Calculated properties

Calculations on BeCdSiTe4 [I-4, no. 82] with r2SCAN+rVV10 yield an enthalpy of formation of -0.29 eV atom⁻¹.
With r²SCAN, we obtain for Ta12Ag13N11 [P-6m2, no. 187] a magnetization M of 0.00 μ_B/atom.
Calculations on NiO2H2 [P-3m1, no. 164] with r2SCAN+U+rVV10 yield an average volume per atom of 7.6 A^3/atom. Measurements on NiO2H2 (P-3m1) find a volume of 7.80 Å³/atom (293 K, diffraction).
With r²SCAN, we obtain for TaVSi [Pnma] a calculated density of 9.94 g/cm³, a cohesive energy per atom of 6.45 eV atom⁻¹ and a N(EF) of 0.364 per eV per atom.
With r²SCAN, we obtain for Zr8O7NS8 [P-4m2, no. 115] an average volume per atom of 13.9 A^3/atom.
With r²SCAN, we obtain for Ir2SrSi2 [I4/mmm, no. 139] a calculated density of 9.84 g/cm³, an E_hull (compound itself excluded from the hull) of -122 meV/atom, a cohesive energy per atom of 6.03 eV atom⁻¹ and a N(EF) of 0.24 per eV per atom.
Calculations on Ag2PO3F [C2/c, no. 15] with the study of doping limits (r2SCAN, against HSE06's band edges) yield an n-type doping limit below the conduction band minimum of 0.74 eV and an E_pin(p-type) − E_VBM of 0.33 eV.
Calculations on Ga2SeS [R3m, no. 160] with r²SCAN yield a magnetization M of 0.00 μ_B/atom.
With r2SCAN+rVV10, we obtain for PbH6C2P2O6 [P6_3, no. 173] a calculated band-gap energy of 3.29 eV.
Calculations on PbBr2 [P-3m1] with HSE06+D3 yield a magnetization M of 0.00 μ_B/atom.
Calculations on Cu23ZnAs7PoS32 [P1] with r2SCANh yield an enthalpy of formation of -0.31 eV atom⁻¹.
With HSE06, we obtain for In4P3N9 [P21] an average volume per atom of 13.1 A^3/atom.
With r²SCAN, we obtain for the (112) surface of HfZrIr2Sb2 [P-4m2] a surface energy per unit area of 1.78 J/m2.
With HSE06, we obtain for Cd(NH3)2Cl2 [C2/m] a calculated Eg^dir of 5.09 eV and a bandgap calculated with spin–orbit coupling (SOC) of 5.08 eV.
Calculations on SrSeO4 [Ia-3d, no. 230] with GGA-PBEsol yield an average volume per atom of 15.4 A^3/atom. In experiments on SrSeO4 (P21/c), the volume is 14.52 Å³/atom (diffraction).
With GGA-PBEsol, we obtain for WNiB [Pnma] a shear modulus of elasticity of 175 GPa and a tensile modulus of 447 GPa.
With r2SCAN+U, we obtain for W8Cr7CuSr16O48 [P-1, no. 2] a magnetization M of 0.11 μ_B/atom.
With RPBE, we obtain for Au11Cu5Pt2Pd2(001) [P4/mmm, no. 123] an E_ads(H) from RPBE of 0.17 eV, an E_ads(O) from RPBE of 2.72 eV and a ΔE_H* − ΔE_O* (RPBE) of -2.54 eV.
With r²SCAN, we obtain for NbCsTeO6 [Ima2, no. 46] a bulk modulus B of 121 GPa.
With HSE06, we obtain for Cd31CmPTe23S8 [Cm] a calculated band-gap energy of 1.50 eV.
With r2SCAN+rVV10, we obtain for In2Ba3Ge2Br2 [P6_3/mmc, no. 194] a bulk modulus B of 24 GPa.
Calculations on Nb2Cu3O8 [P-1, no. 2] with HSE06 yield a calculated band-gap energy of 3.24 eV. Experimentally, Nb2Cu3O8 (P-1) has a band gap of 2.5 eV (film, 145 nm, 295 K, UV-vis absorption edge).
Calculations on a H interstitial defect in Cr5ScTe9 [P6_322, no. 182] with r2SCAN+rVV10 yield a binding energy of an extra hydrogen atom to the host lattice of -0.63 eV, a partial atomic volume of a single added H atom of 6.9 Å³ and a M_tot(host cell + one H atom) − M_tot(host cell) of 0.96 μB.
With r2SCAN+rVV10, we obtain for K2AgSbTe3 [P213] a magnetization M of 0.00 μ_B/atom.